Computed values

Calculations on monoclinic Li10CuAgO8 (space group C2/m) with N12-SX yield a computed band gap of 3.10 eV. With PET-OMAD-S (machine-learned potential), we obtain for a neutral In-on-Al antisite (site 2 of 2) in InGaAlP3 (space group Pm) (24-atom cell, from the pure elements) a formation energy of 0.75 eV. With PBEsol, we obtain for a neutral cobalt-on-ruthenium antisite (CoRu) (site 2 of 3) in tetragonal Ru5CoAl6 (space group P4/mmm) (24-atom cell, chemical potentials of the pure elements) a formation energy of 0.16 eV. With r²SCAN50, we obtain for tantalum substituting for antimony (TaSb) (site 2 of 2) in hexagonal GeSb4Te7 (space group P-3m1) (substitution level 1/12) a net spin moment of the cell of 2 μB and a largest spin moment on one atom of 1.557 μB. With rVV10, we obtain for a neutral tin monovacancy (VSn) in cubic LiZrRhSn (space group F-43m) (32-atom cell, chemical potentials of the pure elements) (remark: doubtful: it includes the strain energy of another functional's geometry) a formation energy of 4.18 eV. Calculations on trigonal NiCu5Al4 (space group P3m1) with OFR2 yield a density of states within about 0.4 eV of the Fermi level of 0.493 states/eV per atom. With HISS, we obtain for the (100) surface plane of tetragonal NbCuAl (space group I4mm) (film 5.7 angstroms in thickness) a work function of 3.77 eV. With PBEsol, we obtain for trigonal YZr2N3 (space group P-3m1) a formation energy of -1.93 eV/atom. Calculations on Bi substituting for Zn in wurtzite ZnTe (space group P63mc) (1 in 18) with r2SCAN yield a lattice constant a of 4.340 Å, a lattice constant c of 7.221 Å, a mean distance from the doped site to its 4 nearest neighbours of 3.052 Å and a change in volume per atom of 2.984 %. With HSE06, we obtain for the (100) surface plane of monoclinic V2Mo5 (space group C2/m) (film 9.6 angstroms in thickness) (remark: doubtful: it includes the strain energy of another functional's geometry) a surface energy of 3.58 J/m2. With r2SCAN, we obtain for a neutral magnesium monovacancy (VMg) in trigonal MgCd2HgTe4 (space group P3m1) (32 atoms per supercell) (remark: doubtful) a net spin moment of the cell of 0.459 μB and a largest spin moment on one atom of 0.063 μB. With PET-OMat-S+D3(BJ) (machine-learned potential), we obtain for nickel substituting for molybdenum (NiMo) in 2H-MoSe2 (space group P63/mmc) (substitution level 1/8) a substitution energy of 3.07 eV. Calculations on a neutral lead-on-iron antisite (PbFe) in rhombohedral LiFePb2O6 (space group R3) (40 atoms per supercell) with r2SCAN yield a density of states within about 0.4 eV of the Fermi level of 0.200 states/eV per atom, a spin polarisation near the Fermi level of -41.10 %, a net spin moment of the cell of 3.565 μB and a largest spin moment on one atom of 1.364 μB. Calculations on chlorine substituting for oxygen (ClO) (2-fold site) in trigonal Rb3NaW2O8 (space group P-3m1) (substitution level 1/24) with r2SCAN (remark: doubtful: differences from other cells or methods may come from unequal k-meshes, smearings or other settings) yield a largest spin moment on one atom of 0.274 μB. With PBEsol+D3(BJ), we obtain for tetragonal CuAlSe2 (space group P42/m) a computed smallest direct gap of 2.815 eV. In the lab, CuAlSe2 (I-42d) shows a band gap of 2.74 eV (single crystal, 77 K, photoreflectance A exciton). With r²SCAN+SOC, we obtain for the (100) surface of Tl2ZnF4 (space group I4/mmm) (4.1 Å film) a surface energy of 0.28 J/m2. With PBEsol, we obtain for W substituting for Zr in ZrTe (space group P-6m2) (1 in 18) a substitution energy of 4.15 eV. With LDA, we obtain for monoclinic Ga2Al4P5Se (space group Cm) (near configuration) (remark: doubtful: it includes the strain energy of another functional's geometry) an interaction energy of the pair (negative for attraction) of 0.170 eV. With r²SCAN+SOC, we obtain for nickel substituting for silicon (NiSi) in Mn5Si3-type Y5Si3 (substitution level 1/12) a density of states within about 0.4 eV of the Fermi level of 0.642 states/eV per atom. Calculations on orthorhombic Ta8Pt (space group Fmmm) with r²SCAN+SOC yield a density of states within about 0.2 eV of the Fermi level of 0.836 states/eV per atom. Calculations on the (001) surface plane of orthorhombic In2VO5 (space group Cmcm) (film 15.4 angstroms in thickness) with HSE06 yield an ionization energy of 6.82 eV. With HISS+SOC, we obtain for the (101) surface plane of tetragonal Cs2TeCl4I2 (space group I4/mmm) (film 18.8 angstroms in thickness) an electron affinity of 3.63 eV. With r²SCAN+rVV10, we obtain for the (010) surface of Tl4InI5 (space group Immm) (3.4 Å film) an electron affinity of 2.49 eV. Calculations on the (0001) surface plane of rhombohedral Au3ZnSn3 (space group R-3) (film 11.5 angstroms in thickness) with PBEsol yield a computed band gap of 0.00 eV. With r2SCAN, we obtain for phosphorus substituting for germanium (PGe) in tetragonal GeSi4 (space group I-4m2) (substitution level 1/10) a lattice constant a of 3.868 Å, a lattice constant c of 27.35 Å, a mean distance from the doped site to its 4 nearest neighbours of 2.343 Å and a change in volume per atom of -0.750 %. With LDA, we obtain for the (10-10) surface of Pd2Ag7 (space group P-31m) (8.5 Å film) (remark: doubtful) a density of states within about 0.2 eV of the Fermi level of 0.395 states/eV per atom. Calculations on monoclinic Co3NiCu6 (space group C2) with r2SCAN yield a density of 9.172 g/cm³, a mean distance to the nearest neighbour of 2.455 Å, a lattice constant a of 4.302 Å, a lattice constant b of 12.70 Å, a lattice constant c of 4.304 Å and a β of the conventional cell of 108.2 °. Calculations on tetragonal CdAs2 (space group I4122) with DD-PBE0 yield a computed widest gap near the Fermi level of 0.707 eV and a computed gap between filled and empty levels of 0.707 eV. In the lab, it shows a band gap of 1.0 eV (298 K). With r2SCAN, we obtain for the (010) surface plane of orthorhombic Cs2PdAuO4 (space group Amm2) (film 7.8 angstroms in thickness) a density of states within about 0.2 eV of the Fermi level of 0.729 states/eV per atom. Calculations on ZnBi2MnO6 (space group R3) with TPSSh yield a computed widest gap near the Fermi level of 1.961 eV, a computed gap between filled and empty levels of 1.961 eV and a largest spin moment on one atom of 2.768 μB. Calculations on a neutral oxygen monovacancy (VO) (site 5 of 5) in monoclinic Sc2HfSiO7 (space group Cm) (44 atoms per supercell) with GW (G0W0 from PBEsol) yield a computed gap between filled and empty levels of 3.491 eV. Calculations on the (111) surface plane of cubic Ni6In2N (space group Fm-3m) (film 13.0 angstroms in thickness) with PBEsol+DMFT yield a computed band gap of 0.00 eV.